orthorhombic antiperovskite Ca3SiO (Pnma): theory against experiment

Volume
- calculated, HSE06: 20.85 Å³/atom
- calculated, PET-MAD-S 1.6 (machine-learned potential): 20.74 Å³/atom
- calculated, r2SCAN: 20.76 Å³/atom
- calculated, SOGGA: 20.22 Å³/atom
- calculated, PBE: 21.08 Å³/atom
- calculated, PET-OMat-S (machine-learned potential): 21.16 Å³/atom
- calculated, MACE-MPA-0 (machine-learned potential): 21.54 Å³/atom
- calculated, r2SCAN+rVV10: 20.56 Å³/atom
- calculated, PBEsol: 20.33 Å³/atom
- calculated, vdW-DF2: 21.81 Å³/atom
- experiment: 20.98 Å³/atom (diffraction)

Band gap
- calculated, HSEsol: 0.59 eV
- calculated, PBEsol: 0.00 eV
- calculated, GW (G0W0 from HSE06): 0.98 eV
- calculated, PBE0: 1.19 eV
- calculated, GW (G0W0 from r2SCAN): 0.84 eV
- calculated, PBE: 0.20 eV
- calculated, LDA: 0.00 eV
- calculated, vdW-DF2: 0.44 eV
- calculated, HSE06: 0.62 eV
- calculated, r2SCAN: 0.33 eV
- calculated, r2SCAN+rVV10: 0.27 eV
- calculated, SOGGA: 0.00 eV
- calculated, HSE06 with spin-orbit coupling: 0.60 eV
- calculated, mTASK: 1.13 eV
- experiment: 0.87 eV (powder, diffuse reflectance)